First-principles data

When Li$_{3}$Sb(OH)$_{6}$Cl$_{2}$ (space group P6$_{3}$mc) is calculated with r2SCAN+rVV10, the cell volume per atom is 10.2 A^3/atom.

When CsHf$_{10}$CoZn$_{3}$Bi$_{4}$ (space group P4mm) is calculated with DFT-r2SCAN, the cell volume per atom is 24.6 A^3/atom.

When V$_{8}$B$_{8}$H (space group Pm) (without spin polarization) is calculated with DFT-r2SCAN, the cell volume per atom is 8.6 A^3/atom.

We ran DFT-r2SCAN on hafnium zirconium nitride (Hf$_{9}$Zr$_{12}$N$_{22}$) (space group P3m1) and found that its cell volume per atom is 12.1 A^3/atom.

We ran DFT-r2SCAN on Ca$_{3}$SnO$_{3}$Te (space group Pmn2$_{1}$) and found that its cell volume per atom is 19.6 A^3/atom.

When Sc$_{2}$ZrTaRu$_{4}$ intermetallic (space group P4/mmm) is calculated with DFT-r2SCAN, the cell volume per atom is 16.3 A^3/atom.

When Sc$_{3}$Mg$_{6}$ReAu$_{8}$Sn$_{9}$ (space group Imm2) is calculated with DFT-r2SCAN, the cell volume per atom is 22.4 A^3/atom.

When Nb4CoGa (space group P4/mcc) is calculated with revTPSS, the cell volume per atom is 16.1 A^3/atom.

We ran DFT-r2SCAN on niobium iron silicide (Nb$_{3}$Fe$_{3}$Si$_{2}$) (space group R-3m) and found that its cell volume per atom is 13.8 A^3/atom.

We ran DFT-r2SCAN on monoclinic FeAsO$_{4}$ and found that its cell volume per atom is 12.5 A^3/atom. Experiment gives FeAsO4 (P21/c) a volume of 12.36 Å³/atom (diffraction).

We ran DFT-r2SCAN on thulium zirconium germanide (TmZrGe$_{4}$) (space group Amm2) and found that its cell volume per atom is 19.3 A^3/atom.

We ran DFT-r2SCAN on Ir2CuB (space group Cmcm) and found that its cell volume per atom is 11.8 A^3/atom.

When potassium platinum fluoride (K$_{3}$PtF) (space group Pm-3m) is calculated with DFT-r2SCAN, the cell volume per atom is 26.1 A^3/atom.

When orthorhombic GdTiO$_{3}$ is calculated with DFT-HSE06, the cell volume per atom is 11.8 A^3/atom.

We ran r2SCAN+D4 on vanadium oxide (V$_{2}$O$_{5}$) (space group I4/m) and found that its cell volume per atom is 13.9 A^3/atom. In the lab, V2O5 (Pmmn) shows a volume of 12.80 Å³/atom (292 K, diffraction).

When Ba4WO7 (space group P21) is calculated with B3LYP, the cell volume per atom is 18.6 A^3/atom.

When Li3Al3Sb2Te2Br2 (space group P-4m2) is calculated with r2SCAN+rVV10, the cell volume per atom is 27.8 A^3/atom.

We ran DFT-r2SCAN on neodymium aluminum nitride (Nd$_{2}$AlN$_{3}$) (space group C2/c) and found that its cell volume per atom is 14.6 A^3/atom.

We ran DFT-r2SCAN on TiAl7 (space group Fm-3m) and found that its cell volume per atom is 15.9 A^3/atom.

We ran DFT-r2SCAN on copper sulfide (Cu$_{3}$S$_{2}$) (space group R-3m) and found that its cell volume per atom is 15.6 A^3/atom.

We ran r2SCAN+rVV10 on AgS2 (space group P21/c) and found that its cell volume per atom is 20.6 A^3/atom.

We ran DFT-r2SCAN on zirconium lead carbide (Zr$_{4}$Pb$_{3}$C$_{2}$) (space group P6$_{3}$/mmc) and found that its cell volume per atom is 20.9 A^3/atom.

When ordered NiGa$_{0.75}$Al$_{0.25}$ (space group Im-3m) is calculated with DFT-r2SCAN, the cell volume per atom is 11.9 A^3/atom.

We ran DFT (LDA) on La$_{3}$RuPt$_{2}$In$_{3}$ intermetallic (space group P-62m) and found that its cell volume per atom is 22.4 A^3/atom.